DFT results

When PtRh48W23 [Pm] (spin polarisation off) is calculated with r2SCAN, the cell volume per atom is 14.3 Å^3/atom.
We ran r²SCAN+rVV10 on Hg3CdSe4 [Pmn21] and found that its cell volume per atom is 28.9 Å^3/atom.
When CdSbP [C2] is calculated with r²SCAN+rVV10, the cell volume per atom is 26.3 Å^3/atom.
When InAsTe3 [Cmc21] is calculated with rev-vdW-DF2, the cell volume per atom is 30.2 Å^3/atom.
We ran r²SCAN+rVV10 on InCd2CuSe4 [I-42m] and found that its cell volume per atom is 26.2 Å^3/atom.
We ran r²SCAN+rVV10 on ThCr2Si2-type Ru2BaAs2 (spin polarisation off) and found that its cell volume per atom is 21.1 Å^3/atom.
When rhombohedral Sb2Te3 [R-3m] is calculated with optB86b-vdW, the cell volume per atom is 32.6 Å^3/atom. When Sb2Te3 (R-3m) is measured, the volume is 31.24 Å³/atom (diffraction).
When Ag23KS8F8 [P1] is calculated with r2SCAN, the cell volume per atom is 18.2 Å^3/atom.
When Zn3Rh2Li [Cmmm] is calculated with r2SCAN, the cell volume per atom is 13.4 Å^3/atom.
We ran HSE06 on ordered GaAs0.125P0.875 [F-43m] and found that its cell volume per atom is 20.7 Å^3/atom.
We ran HSE06 on Pt3Rb2S4 [Fmmm] and found that its cell volume per atom is 25.9 Å^3/atom. As measured, Pt3Rb2S4 (Fmmm) has a volume of 25.59 Å³/atom (diffraction).
When Ga2Fe3Ge4 [Cmcm] (spin polarisation off) is calculated with r2SCAN, the cell volume per atom is 13.5 Å^3/atom.
When NaLuCl4 [Pbcn] is calculated with r2SCAN, the cell volume per atom is 27.0 Å^3/atom.
We ran r2SCAN on ordered Mg0.2Cd0.8Se [P3m1] and found that its cell volume per atom is 28.4 Å^3/atom.
When LaGe [Pnma] is calculated with r²SCAN+rVV10, the cell volume per atom is 26.6 Å^3/atom. Experimentally, LaGe (Cmcm) has a volume of 26.46 Å³/atom (diffraction).
When ScBiSe3 [R3m] is calculated with vdW-DF3-opt2, the cell volume per atom is 26.1 Å^3/atom.